Calculated properties

compound, symmetry, method, formation enthalpy [eV atom⁻¹], measured
BaSrMg2S4, Cm, r2SCAN+rVV10, -2.03, -
NaPb3, Pm-3m, r2SCAN, -0.16, -
TiAl2Ge, I4/mmm, r2SCAN, -0.38, -
Li2Mg2HgCd5, P4mm, r2SCAN, -0.17, -
Ba2MgTeO6, Fm-3m, r2SCAN, -2.52, -
MgIr2Al, P4/mmm, r2SCAN, -0.77, -
EuGdAlO4, I4mm, r2SCAN, -3.42, -
Ge3Br2Cl4, P-1, r2SCAN+rVV10, -0.79, -
γ-GaSe, -, r2SCAN+rVV10, -0.68, GaSe (P-6m2): formation enthalpy -159 kJ/mol (298 K)
CuPdTe3, R3m, optB86b-vdW, -0.17, -
Ga2HfSe4, P-3m1, r2SCAN+D4, -1.05, -
MoB, Pnma, r2SCAN, -0.48, MoB (phase not stated): formation enthalpy -21 kcal/mol (298 K)